Computed values

crystal; symmetry; theory; bulk modulus B [GPa]; lab value
ordered Ba₀.₅Sr₂.₅As₂; C2/m, no. 12; r²SCAN+rVV10; 35; -
C12H22Si2; P21/c; r²SCAN+rVV10; 9; -
In₂Pd₆Te; P6̄2m, no. 189; DFT (r2SCAN); 128; -
Magnéli phase Ti₇O₁₃; -; r²SCAN+U; 196; -
Cu₂PbO₂; C2/c, no. 15; DFT (r2SCAN); 58; -
Hf6InSn; P4/mmm; DFT (r2SCAN); 113; -
Zn₂Au₄MgY; R3̄m, no. 166; DFT (r2SCAN); 97; -
Sc5RhAg4; P4/mmm; DFT (r2SCAN); 98; -
Ni₂SrBaP₂; P3̄m1, no. 164; DFT (r2SCAN); 80; -
Ni₇Fe₃; C2/m, no. 12; DFT (r2SCAN); 206; -
Y2N; R-3m; r²SCAN+rVV10; 82; -
Zn₂RuLa₂; C2/m, no. 12; DFT (r2SCAN); 56; -
Ga₂Co₃Ta; P3̄m1, no. 164; DFT (r2SCAN); 204; -
CaNb3Se6; P63/mcm; DFT (r2SCAN); 58; -
MnNi6In; P4/mmm; DFT (r2SCAN); 177; -
NiNTe; P2₁/c, no. 14; r²SCAN+rVV10; 16; -
LaAsO₃; R3m, no. 160; DFT (r2SCAN); 49; -
Bi₂LuO₄Cl; P4/mmm, no. 123; DFT (r2SCAN); 80; -
Fe2B; Fddd; DFT (r2SCAN); 235; Fe2B (I4/mcm): bulk modulus 235 GPa (powder, X-ray diffraction in a diamond anvil cell)
CrPS4; P-1; r²SCAN+rVV10; 20; -
Ga₃CuPt₄La₂; P4̄m2, no. 115; DFT (r2SCAN); 130; -
Cs2TlZn3F12; R-3m; DFT (r2SCAN); 51; -
Ti6CoS2; P-62m; DFT (r2SCAN); 158; -
Zn₇CuY₂; P4̄m2, no. 115; DFT (r2SCAN); 88; -